DFT results

When tetragonal Ti3MnPd4 (P4/mmm, tetragonal) is calculated with MACE-MPA-0 (machine-learned potential), the formation energy is -0.54 eV per atom.

We ran r2SCAN on ScTi2InN (P4/mmm) and found that its mean density of states in a window of roughly ±0.2 eV centred on E_F is 0.882 states/eV per atom, its polycrystalline shear modulus in the Voigt-Reuss-Hill approximation is 60.84 GPa, its polycrystalline Young's modulus (Hill) is 159.9 GPa, its C11 is 210.2 GPa, its C12 is 153.2 GPa and its C13 is 85.51 GPa.

When tetragonal MgZn4S3Se2 (I-4m2, tetragonal) is calculated with PBEsol, the bulk modulus K is 68 GPa.

When tetragonal Al7PSb6 (I-4m2, tetragonal) is calculated with PET-MAD-S 1.6+D3(BJ) (machine-learned potential), the bulk modulus K is 55 GPa.

When monoclinic Ta3PdSi3 (C2/m, monoclinic) is calculated with r2SCAN (remark: doubtful: the average over energy may be far from the value at the Fermi level itself, and can even change the other way), the mean density of states in a window of roughly ±0.4 eV centred on E_F is 0.382 states/eV per atom.

Experiment gives Gd2O3 (Ia-3) a volume of 15.80 Å³/atom (293 K, diffraction). When hexagonal Gd2O3 (P-3m1, trigonal) is calculated with PBEsol, the volume per atom is 13.9 Å³ per atom.

When orthorhombic CaYCu2Ga (Imm2, orthorhombic) is calculated with MACE-MPA-0 (machine-learned potential), the volume per atom is 20.4 Å³ per atom.

When monoclinic Nb2MoO8 (C2/m, monoclinic) is calculated with HSE06, the computed E_g^dir is 1.630 eV.

We ran MS2 on TaNi (Pm-3m) and found that its volume per atom is 14.0 Å³ per atom.

We ran HSE06+D3 on monoclinic CF2OS (P21/c, monoclinic) (-1.5% biaxial strain in the (010) plane) and found that its computed E_g^dir is 4.980 eV.

When tetragonal ZrNb2Al4 (I4/mmm, tetragonal) is calculated with r2SCAN, the mean density of states in a window of roughly ±0.2 eV centred on E_F is 0.300 states/eV per atom.

When TiPd2NiGe2 (P-4m2) (on the lattice of ZrPd2NiGe2) is calculated with r2SCAN, the mean density of states in a window of roughly ±0.2 eV centred on E_F is 1.038 states/eV per atom.

We ran HSE06+D3 on orthorhombic PF3 (Ama2, orthorhombic) (at 2 GPa) and found that its volume per atom is 15.2 Å³ per atom.

We ran TM on tetragonal MgCu2HfTe4 (I-42m, tetragonal) and found that its volume per atom is 29.0 Å³ per atom.

We ran BEEF-vdW on tetragonal ScPb2TaO6 (I4/m, tetragonal) (at 6 GPa) (remark: doubtful: it includes the strain energy of another functional's geometry) and found that its ΔH relative to Fm-3m is -14.50 meV atom⁻¹.

We ran MS2 on triclinic Cu4SiGeS6 (P1, triclinic) (remark: doubtful: it includes the strain energy of another functional's geometry) and found that its formation energy is -0.35 eV per atom.

We ran PBEsol on trigonal Zn6SSeTe4 (P3m1, trigonal) and found that its formation energy is -0.47 eV per atom.

When alpha-AgGaO2 (R-3m, rhombohedral) (+1.6% uniaxial strain along [0001]) is calculated with HSE06+BSE, the BSE refractive index at 589 nm is 2.536.

We ran r2SCAN on orthorhombic In2O3 (Pbcn, orthorhombic) (+1.2% shear strain between [001] and [010]) and found that its E_strained − E_unstrained is 0.360 meV atom⁻¹ and its shear stress is 0.765 GPa.

When orthorhombic Cd2SnO4 (Fddd, orthorhombic) is calculated with r2SCAN, the computed E_g^dir is 1.157 eV.

We ran rev-vdW-DF2 on rhombohedral Cu2NbVO6 (R3, rhombohedral) (-1.5% uniaxial strain along [0001]) (remark: doubtful) and found that its average electron effective mass is 2.08 m_e.

When GeSi5 (P-3m1) (+2% uniaxial strain along [0001], other dimensions held) is calculated with PBEsol (remark: doubtful: the gap is so narrow that the bands may be inverted), the average electron effective mass is 0.27 m_e.

When triclinic C7H3ClN2O2 (P-1, triclinic) is calculated with DSH, the computed band gap E_g is 5.52 eV.

When monoclinic C10H6Tl2F4N4 (C2/m, monoclinic) is calculated with r²SCAN+D3(BJ), the average electron effective mass is 2.14 m_e.